Calculated properties

Calculations on hafnium germanate (#65) with GGA-PBE yield a min. optical phonon freq. at Γ (imag. as negative) of 138.1 cm⁻¹.

Calculations on GaBSb2 (P3m1) with WC yield a DOS within ~0.2 eV of EF of 0.113 states/eV per atom.

With GGA-PBEsol, we obtain for cubic germanium selenide an a of 5.555 angstrom, a mass per unit volume of 5.875 g cm⁻³ and an average nearest-neighbor distance ⟨dNN⟩ of 2.777 angstrom. Experimentally, it has a = 5.73 Å (high-temperature cubic B1). Experimentally, GeSe (orthorhombic, Pnma) has a density of 5.6 g/cm³ (298 K).

Calculations on strontium zirconate (#74) with vdW-DF-cx (remark: doubtful: it includes the strain energy of another functional's geometry) yield an E_form of -3.59 eV atom⁻¹. Experimentally, SrZrO3 (Pnma) has a formation enthalpy of -1767.3 kJ/mol (298 K).

With GW (G₀W₀@PBE), we obtain for H2CdO2 (#164) (-1.5% uniaxial strain along [0001], other dimensions held) a calculated bandgap of 3.25 eV. When H2CdO2 (P-3m1) is measured, the band gap is 4.45 eV (nanostructure, 40 nm, optical absorption).

Calculations on ZrSiC2 (#156) (+1% uniaxial strain along [1-100]) with HSE06@PBE yield a calculated direct band gap of 1.433 eV.

With GGA-PBE, we obtain for SrCaO2 (P-6m2) a cell volume per atom of 15.8 Å^3/atom.

Calculations on Mn3Fe3GaGe (P4mm) (+0.75% biaxial strain in the (001) plane) with MACE-MPA-0 (machine-learned potential) yield a strain energy per atom of 0.343 meV/atom and an average in-plane stress (tensile positive) of 0.567 GPa.